Calculated properties

Ag₃Hg (Pm-3m) (lattice parameters set to Ti₃Hg values) was studied in PBEsol, where its elastic constant C44 equals 52.71 GPa, its Poisson's ratio (Hill average) equals 0.386, its longitudinal speed of sound in a polycrystal equals 3.762 km/s, its transverse speed of sound in a polycrystal equals 1.623 km/s and its elastic Debye temperature equals 212.5 K.
Within PBE, NbVO4 (Cmmm) is found to have a magnetic moment of 0.32 μB per atom.
Cu2CoGa (Fm-3m) was studied in PBEsol, where its lowest optical phonon at the zone centre (negative if imaginary) equals 176.5 cm⁻¹.
Within LDA, CuBiSe₂ (R3m) is found to have a formation energy of -0.04 eV per atom. In experiments on CuBiSe2 (phase not stated), the formation enthalpy is -105.9 kJ/mol (298 K, EMF).
RbHSO₄ (rubidium hydrogen sulfate) (P2₁/c) was studied in PBEsol, where its computed band gap equals 5.61 eV.
Hf₂ZrC₃ (Cmcm) (-0.8% (001) biaxial strain) was studied in PBE, where its volume equals 12.6 Å³ per atom.
ilmenite sodium bismuthate (R-3) (P = 3 GPa) was studied in PBEsol, where its volume equals 14.1 Å³ per atom. As measured, NaBiO3 (R-3) at ambient pressure has a volume of 14.31 Å³/atom (diffraction).
NbWS₄ (Cm) (+2.4% axial strain in the [001] direction) was studied in GFN1-xTB (tight binding), where its density of states within about 0.2 eV of the Fermi level equals 0.727 states/eV per atom, its energy relative to the unstrained cell equals 3.994 meV/atom and its uniaxial stress, positive in tension equals 3.196 GPa.
Sr₂CuO₃ (distrontium cuprate) (Immm) (+1.5% axial strain in the [010] direction) was studied in PBEsol, where its density of states within about 0.2 eV of the Fermi level equals 0.117 states/eV per atom, its energy relative to the unstrained cell equals 1.814 meV/atom and its uniaxial stress, positive in tension equals 2.667 GPa.
GaAl₂NAs₂ (P3m1) was studied in PBE (remark: without LO-TO splitting), where its highest zone-center phonon equals 542 cm⁻¹.
Within PBEsol, BaCoSO (Cmcm) (FM ordering) is found to have a magnetic moment of 0.71 μB per atom.
ordered Ge₀.₅Si₀.₅S₂ (I-4) was studied in r2SCAN, where its volume equals 23.2 Å³ per atom.
Within PBEsol, Cd2ZrSiO6 (Fm-3m) is found to have a computed band gap of 0.00 eV.
defect chalcopyrite zinc aluminum selenide was studied in PBE, where its lowest optical phonon at the zone centre (negative if imaginary) equals 80.07 cm⁻¹, its mean electronic relative permittivity equals 6.297, its long-wavelength refractive index (mean over directions) equals 2.509 and its birefringence (extraordinary less ordinary index) equals 0.007.
Within PBE+U, CdVGeO₅ (C2/c) is found to have a formation energy of -2.09 eV per atom.
hexagonal close-packed nickel was studied in PBE, where its magnetic moment equals 0.65 μB per atom. In experiments on Ni (Fm-3m), the saturation moment per atom is 0.616 μB (near 0 K).
Within PBE, AuSn8Sb (C222) (+0.75% biaxial strain in the (001) plane) is found to have a density of states within about 0.2 eV of the Fermi level of 0.494 states/eV per atom, an energy relative to the unstrained cell of 0.626 meV/atom and a mean in-plane stress, positive in tension of 0.459 GPa.
w-aluminum nitride (+1% (10-10) biaxial strain, out-of-plane dimension fixed) was studied in GW (G0W0@PBE), where its computed smallest direct gap equals 5.443 eV. Measurements on unstrained AlN (adamantine, P63mc) find a band gap of 6.2 eV (300 K).
rock-salt silver chloride (initial structure: rock salt) was studied in PBEsol, where its static dielectric constant equals 12.2. Experimentally, it has a static permittivity of 12.3 (at 2 MHz).
Fe₂PtNi (P2/m) (+1.5% axial strain in the [010] direction) was studied in PBE, where its longest distance from Ni to its first shell of neighbours equals 2.703 Å and its mean transverse strain equals -0.487 %.
WSSe (P-6m2) (P = 4.5 GPa) was studied in PBE+D3(BJ), where its volume equals 17.4 Å³ per atom.
alpha-tin (Fd-3m) was studied in WC (remark: doubtful), where its density of states within about 0.2 eV of the Fermi level equals 0.099 states/eV per atom.
GeF₂ (germanium difluoride) (P2₁2₁2₁) (-0.5% (100) biaxial strain) was studied in rev-vdW-DF2, where its volume equals 15.7 Å³ per atom. Experiment gives unstrained GeF2 (P212121) a volume of 16.73 Å³/atom (diffraction).
cubic niobium carbide was studied in PBEsol, where its formation energy equals -0.64 eV per atom. Experimentally, it has a formation enthalpy of -141 kJ/mol.